In experiments on BaZrS3 (Pnma), the band gap is 1.85 eV (distorted perovskite, ceramic, optical measurement). When GdFeO3-type barium zirconium sulfide is calculated with hybrid DFT (HSE06), the band gap by HSE06 is 1.82 eV.

When BiHf2LiO6 [No. 26] is calculated with DFT (r2SCAN), the formation energy is -2.90 eV per atom.

We ran DFT (r2SCAN) on CuLuSe2 [No. 156] and found that its mass that the first step gives off as Se is 10.0 %.

When MnCr2O6 [P-1] is calculated with r2SCAN+U, the density is 4.75 g/cm³.

We ran an independent-particle absorption spectrum (r2SCAN, shifted to G0W0's gap) on AgFSrTe [No. 129] (gap: G0W0, wavelength: 450, thickness: 500) and found that its calculated height of the onset of absorption above the band gap is 0.03 eV, its refractive index at 450 nm is 2.75 and its birefringence at 450 nm is 0.126.

We ran r2SCAN+U on CoMgO2 [No. 15] and found that its formation energy is -2.14 eV per atom.

When Be3Mn2Os [No. 194] is calculated with DFT (r2SCAN), the volume is 11.2 Å³ per atom.

We ran DFT-PBE on Co2Ga3Nb3Ni4 [No. 164] (spin polarization neglected) and found that its shear modulus is 38 GPa and its Young's modulus is 106 GPa.

When CdGeS4Tl2 [No. 121] is calculated with r2SCAN+rVV10, the net magnetic moment is 0.00 μB per atom.

We ran hybrid DFT (HSE06) on Br2NTa [No. 11] and found that its net magnetic moment is 0.00 μB per atom.

When Sr2AuSb [Fm-3m] is calculated with r2SCAN+rVV10, the formation energy is -1.05 eV per atom.

When LiBeCr4O8 [F-43m] is calculated with r2SCAN+U, the formation energy is -2.37 eV per atom.